Simulation summary

Q: What does WC give for As2Bi2Hf3Ti (P-3m1) (P-3m1 site ordering, fraction of unlike pairs = 0%) (remark: doubtful: it includes the strain energy of another functional's geometry)?
A: The energy relative to the P3m1 order is 4.278 meV/atom.

Q: What does r2SCAN+rVV10 give for NiSe4Y5 (I4/m) (ε_biax = +1.6% in the (001) plane)?
A: The theoretical band gap is 0.00 eV.

Q: What does TASK give for C8H8N2S2 (C2/c) (under an applied pressure of 3 GPa)?
A: The theoretical band gap is 1.45 eV.

Q: What does HLE17 give for Al3AsGa2Sb4 (Cm) (uniaxial strain ∥ [010]: -1%)?
A: The electron effective mass is 0.06 electron masses.

Q: What does HSE06+D3(BJ) give for Bi2In2Sb2Se9 (C2/m)?
A: The theoretical smallest direct gap is 0.865 eV.

Q: What does MACE-MPA-0 (machine-learned potential) give for Bi3Cd4Na (P4/mmm)?
A: The formation energy is -0.05 eV per atom.

Task: estimate the GGA-PBEsol result for B2PbSe4 (I422).
Answer: shear modulus (Hill average) 24.52 GPa, Young's modulus (Hill average) 62.43 GPa, elastic constant C11 67.10 GPa, elastic constant C12 32.31 GPa and elastic constant C13 23.10 GPa

Task: estimate the PET-OMat-S (machine-learned potential) result for Cu2Se2SiTe (Imm2).
Answer: bulk modulus 59 GPa

Q: What does OFR2 give for Au3BiIn (P3m1) (ε_biax = +1% in the (0001) plane)?
A: The volume is 22.7 Å³ per atom.

Task: estimate the r²SCAN result for CuMgRuTa (P4/nmm).
Answer: density 9.868 g/cm³ and mean distance to the nearest neighbour 2.641 Å

Task: estimate the r²SCAN result for 21H-carborundum (ε_biax = -2% in the (0001) plane).
Answer: energy relative to the unstrained cell 16.84 meV/atom and mean in-plane stress, positive in tension -13.57 GPa

Q: What does PBEsol+DMFT give for Ca4CuO5 (I4/m)?
A: The theoretical band gap is 3.64 eV.

Q: What does PET-MAD-S 1.6 (machine-learned potential) give for HgSe (R3m)?
A: The shear modulus (Hill average) is 12.70 GPa, the Young's modulus (Hill average) is 34.90 GPa, the elastic constant C11 is 65.33 GPa, the elastic constant C12 is 40.16 GPa, the elastic constant C13 is 32.87 GPa and the elastic constant C33 is 74.19 GPa.
Measurements on HgSe (F-43m) find a shear modulus of 14.8 GPa (isotropic average of measured elastic constants).

Task: estimate the SCAN+rVV10 result for TaNbFe4Pt2 (P4/mmm) (spins ferromagnetic).
Answer: magnetic moment 0.73 μB per atom

Q: What does HSE give for HfW2VO8 (C222) (on the lattice of HfTi2VO8)?
A: The largest spin moment on one atom is 2.280 μB.

Q: What does DFT-LDA give for TaS2 (R-3m)?
A: The density of states within about 0.2 eV of the Fermi level is 0.549 states/eV per atom.

Q: What does GGA-PBEsol give for Be2MgS5Zn2 (R3m) (R3m site ordering, fraction of unlike pairs = 10%)?
A: The energy relative to the R3m order with 20% unlike pairs is -3.566 meV/atom.

Q: What does HSE06+D3 give for C28H12F4N4O2S2 (P-1)?
A: The theoretical band gap is 0.75 eV.

Q: What does GGA-PBEsol give for manganese monoxide (P63mc) (at the lattice parameters of CdO)?
A: The magnetic moment is 2.50 μB per atom.

Task: estimate the PET-OMat-S (machine-learned potential) result for AlCo2Cu2Ti3 (Pmm2).
Answer: formation energy -0.19 eV per atom

Task: estimate the GGA-PBEsol result for CaAgO2 (P4/mmm).
Answer: density of states within about 0.2 eV of the Fermi level 0.320 states/eV per atom and mean Fermi velocity 5.779 10⁵ m/s

Q: What does r²SCAN give for GeMn2W (P4/mmm) (ε_biax = +0.75% in the (001) plane)?
A: The theoretical band gap is 0.00 eV.

Q: What does r²SCAN give for ZrGe5P8 (I-4)?
A: The density of states within about 0.4 eV of the Fermi level is 0.232 states/eV per atom.

Q: What does r²SCAN give for As8Ga3In5 (Pmm2)?
A: The lattice constant a is 4.196 Å, the lattice constant b is 8.396 Å, the lattice constant c is 11.93 Å, the density is 5.462 g/cm³ and the mean distance to the nearest neighbour is 2.533 Å.

Q: What does HSE give for K4AuI2Cl (P2/m)?
A: The energy relative to the P-1 order is -4.217 meV/atom.

Task: estimate the HSE result for Cu3Se2 (R32).
Answer: bulk modulus 68 GPa

Task: estimate the HSE result for Ag2MgSiO4 (I-4) (at 2 GPa) (remark: doubtful).
Answer: hole mass (harmonic mean over directions) 2.158 m_e

Task: estimate the SCAN+rVV10 result for MgPb4S3Se2 (R3m).
Answer: theoretical smallest direct gap 1.094 eV

Task: estimate the GGA-PBEsol result for hafnium titanate (P-421m) (ε_biax = -0.8% in the (001) plane).
Answer: lattice constant a 4.666 Å, lattice constant c 6.181 Å, density 7.166 g/cm³, mean distance to the nearest neighbour 1.967 Å, shortest distance from Ti to its first shell of neighbours 1.944 Å and longest distance from Ti to its first shell of neighbours 1.985 Å
Experimentally, unstrained HfTiO4 (Pbcn) has a density of 7.21 g/cm³.

Q: What does PBEsol+DMFT give for CaRh3Ga2 (P6/mmm)?
A: The largest lasting moment of a d shell in the paramagnet is 0.057 μB, the largest instantaneous moment of a d shell is 1.141 μB and the mass enhancement of the quasiparticles is 1.125.

Task: estimate the r2SCAN+rVV10 result for Ba4Pt2AuZn (P-6m2) (remark: doubtful: the average over energy may be far from the value at the Fermi level itself, and can even change the other way).
Answer: density of states within about 0.2 eV of the Fermi level 0.692 states/eV per atom

Q: What does OFR2 give for Ag5AlPd3 (Imm2) (ε_biax = +1.2% in the (010) plane)?
A: The density of states within about 0.2 eV of the Fermi level is 0.300 states/eV per atom.